Calculated properties

compound; space group; expt.; method; result
Sr3Pt7Ag2; R-3m, no. 166; -; r2SCAN; mean imaginary dielectric constant ε₂ due to interband transitions at wavelengths of 800 to 2500 nm 30
La3Ir2In4; P-6, no. 174; -; r2SCAN; "5d-projected local density of states at the Fermi level per eV per lanthanum atom 0.57; 4f-projected local density of states at the Fermi level per eV per lanthanum atom 0.073; 5d-projected local density of states at the Fermi level per eV per iridium atom 0.34; 5s-projected local density of states at the Fermi level per eV per indium atom 0.026; 5p-projected local density of states at the Fermi level per eV per indium atom 0.46"
Sc2Ti2BiSb; I4mm, no. 107; -; r2SCAN; computed Eg 0.00 eV
Ti5H6; Immm, no. 71; -; r2SCAN; "imaginary dielectric function ε2 (interband only) at 3 eV 15; imaginary dielectric function ε2 (interband only) at 5 eV 3.8"
CoSn4; Fdd2; -; r2SCAN; formation energy from the elements 0.17 eV/atom
Sr2AlSi; P21/m; -; r2SCAN; "reflectance (λ = 450 nm) 42 %; reflectance (λ = 550 nm) 38 %; reflectance (λ = 633 nm) 46 %; reflectance (λ = 650 nm) 46 %"
V2MoRu3; P4/mmm; -; r2SCAN; volume per atom 13.8 Å3/atom
SrCoO3; Cmc21, no. 36; SrCoO3 (Pm-3m): net moment 0.5 μB/atom (on a bulk sample); r2SCAN+U; magnetic moment per atom 0.60 μB per atom
Sc3Fe7Ga2; R-3m; -; r2SCAN; "worst-axis resistivity scaling figure of merit ρ0 × λ 20.6 ×10⁻¹⁶ Ω m²; current spin polarization 58 %"
Sr2IrSnN; P4/mmm, no. 123; -; r2SCAN; "reflection dip wavelength λ_dip 500 nm; reflectance at the dip minimum 37 %"
Tl2MnTi2Se6; C2/m, no. 12; -; r2SCAN+rVV10; "electron DOS effective mass 1.5 m0; effective density of states at the conduction band edge at 300 K 4.5e+19 cm⁻³; gap to the next-higher conduction band in the same spin channel 0.02 eV; absolute energy difference between the majority- and minority-spin conduction band edges 0.09 eV; hole effective mass 0.46 m0; mh* (DOS) 0.98 m0"
K2MnH9; P-62m, no. 189; -; r2SCAN; "E_above_hull 0.0 meV atom⁻¹; E_coh 2.34 eV/atom; ρ 1.80 g/cm3"